Computed values

formula	symmetry	system	functional	remark	result	experiment
Co2 Pt6 Rh1 Sc3	C2/m, #12	-	SOGGA11	-	formation enthalpy -0.8 eV per atom	-
Ca3 Mo2 O10 Pb1	Pmm2, #25	-	rev-vdW-DF2	-	atomic volume 17 A^3/atom	-
Hf2 In5	-	(100)-oriented film, about 10 Å thick	HSE06 hybrid DFT	-	N(E) within ~0.2 eV of E_F 0.556 states/eV per atom	-
fergusonite gadolinium niobate	-	F atom occupying an O lattice site (3-fold site), 1 in 16	DFT (PBEsol)	-	calculated width of the largest electronic gap close to E_F 2.955 eV; calculated energy separation between the highest filled and lowest empty states 0.090 eV	GdNbO4 (C2/c): optical gap 4.93 eV (from a fit that allows for excitons, at an unstated temperature, by diffuse reflectance, on a powder)
Cr3 Pt1 Zr8	C222, #21	-	DFT (PBEsol)	-	N(E) within ~0.4 eV of E_F 1.408 states/eV per atom; electron spin polarization in an energy window around E_F -1.15 %; maximum site-projected spin moment 1.455 μ_B	-
Pt5 W1	R32, #155	-	EAM (force field)	-	lowest zone-center optical phonon frequency (negative if imaginary) 49.36 1/cm	-
Ge1 Pt8	I4/mmm, #139	(1 1 0) face, 11.7 Å film	HSE06 hybrid DFT	-	work function φ 5.5 eV	-
Ge3 Si4	I4̄m2, #119	neutral Si vacancy (site 2 of 4), 28-atom cell, Ge-rich	PET-OMat-S (machine-learned potential)	-	defect formation enthalpy ΔH_f 3.0 eV	-
Hf2 S1 Se5 Ti1	P3m1, #156	-	r2SCAN+D3(BJ)	-	length of lattice vector a 3.668 Å; unit-cell edge length c 18.28 Å	-
Ag2 Be1 S4 Si1	I4̄, #82	-	r2SCAN meta-GGA	-	calculated width of the largest electronic gap close to E_F 2.697 eV; calculated energy separation between the highest filled and lowest empty states 2.697 eV	-
Nb1 Ni3	P6₃/mmc, #194	(0001) face, 6.4 Å film	r2SCAN meta-GGA	-	specific surface energy 2.3 J/m^2	-
Al4 Ba2 Ga1 Si3	P4̄m2, #115	neutral Ba on the Ga site, 40-atom cell	r2SCAN meta-GGA	-	N(E) within ~0.4 eV of E_F 0.411 states/eV per atom	-
selenium dioxide (SeO₂)	Pmc2₁, #26	-	LAK	-	E_onset (α = 10 μm⁻¹) 4.770 eV; 589 nm reflectivity 11.75 %; real refractive index (589 nm) 2.043; 589 nm extinction coefficient 0.000; real refractive index (193 nm) 2.127; 193 nm extinction coefficient 1.153	SeO2 (P42/mbc): refractive index 1.76 (at 589 nm)
Mg3Cd2HgTe6	Cm	-	DFT-LDA	-	calculated width of the largest electronic gap close to E_F 0.828 eV; calculated energy separation between the highest filled and lowest empty states 0.828 eV	-
Au8 Cu2 Mn1	-	(110)-oriented film, about 8 Å thick (on the ordered crystal's own axes), with Hg for the outermost Au	HSE06 hybrid DFT	-	calculated bandgap 0.0 eV	-
ordered PbSe₀.₄Te₀.₆	I4/mmm, #139	(1 0 0) face, 6.7 Å film	r2SCAN meta-GGA	-	calculated bandgap 0.0 eV	-
Au1 C1 Mn2	P6₃/mmc, #194	neutral C vacancy, 32-atom cell	DFT (PBEsol)	-	N(E) within ~0.4 eV of E_F 0.715 states/eV per atom; electron spin polarization in an energy window around E_F -2.97 %; total spin moment per cell 39.43 μ_B; maximum site-projected spin moment 2.663 μ_B	-
Ag2 Au2 Ga1 Sn7	P1, #1	middle pair	DFT (PBEsol)	-	N(E) within ~0.4 eV of E_F 0.430 states/eV per atom; pairwise interaction energy ΔE_int (positive = repulsive) -0.032 eV	-
Ni1 Pd3	C2/m, #12	Co atom occupying a Ni lattice site, 1 in 8	DFT (PBEsol)	-	N(E) within ~0.4 eV of E_F 1.516 states/eV per atom; electron spin polarization in an energy window around E_F -42.34 %; total spin moment per cell 15.05 μ_B; maximum site-projected spin moment 2.149 μ_B	-
Cr3 Hf1 N7 Ti3	I4mm, #107	O atom occupying a N lattice site (site 6 of 7), 14.3% O	r2SCAN meta-GGA	not the ground state	N(E) within ~0.4 eV of E_F 0.377 states/eV per atom; electron spin polarization in an energy window around E_F 16.41 %; total spin moment per cell 8.746 μ_B; maximum site-projected spin moment 2.974 μ_B	-
La3PdGa3Ge2	P-62m	(10-10) surface, 6.3 Å film	r2SCAN+SOC	-	N(E) within ~0.2 eV of E_F 0.374 states/eV per atom	-
nickel germanide (NiGe)	P4/nmm, #129	Cu atom occupying a Ni lattice site, 1 in 16	r2SCAN meta-GGA	-	energy of substitution 1.0 eV	-
ordered PdIn₀.₅Al₀.₅	-	(110)-oriented film, about 9 Å thick, with Ga for the outermost Al	DFT (PBEsol)	-	avg. NN distance r_NN 2.603 Å; vertical distance between the top and bottom atoms 6.827 Å; distance from a substituted site to the nearest host atom in the film 2.621 Å	-
La2Fe2CSi2	C2/m	-	r2SCAN meta-GGA	-	mean nearest-neighbour (NN) distance of lanthanum for a coordination number of 2 2.730 Å	-
Cd4Zn2S3Te3	P3m1	Ga substituting for Cd (site 2 of 4), 1 in 12	r2SCAN meta-GGA	-	energy of substitution 1.2 eV	-
A15 V₃Pd	-	Cd atom occupying a Pd lattice site, 1 in 8	r2SCAN-L	-	N(E) within ~0.4 eV of E_F 1.318 states/eV per atom	-
zinc metasilicate (ZnSiO₃)	Ibam, #72	Pt atom occupying a Zn lattice site, 1 in 8	r2SCAN meta-GGA	-	calculated width of the largest electronic gap close to E_F 2.532 eV; calculated energy separation between the highest filled and lowest empty states 2.532 eV	-
Nb1 O8 Sc1 Si2	I4̄, #82	Bi atom occupying a Si lattice site (site 2 of 2), 1 in 4	HSE06 hybrid DFT	-	calculated width of the largest electronic gap close to E_F 2.308 eV; calculated energy separation between the highest filled and lowest empty states 0.688 eV; total spin moment per cell 1 μ_B; maximum site-projected spin moment 0.209 μ_B	-
Mg3Hf2TaN6	C2/m	neutral Mg vacancy (site 1 of 2), 36-atom cell, from the pure elements	MACE-MPA-0 (machine-learned potential)	-	defect formation enthalpy ΔH_f 1.5 eV	-
Co1 Ga3 Hf3	C2/m, #12	-	PET-OMat-S (machine-learned potential)	-	lowest zone-center optical phonon frequency (negative if imaginary) 57.15 1/cm	-
B2 C2 Sr1	P4/mbm, #127	(1 0 0) face, 5.4 Å film	HSE06 hybrid DFT	-	calculated lowest direct bandgap 2.347 eV	-
As1 Nb5 P5 Ta1	P1, #1	Te atom occupying an As lattice site, 1 in 4	HSE06 hybrid DFT	doubtful: the cell isn't fully relaxed	energy of substitution 1.5 eV	-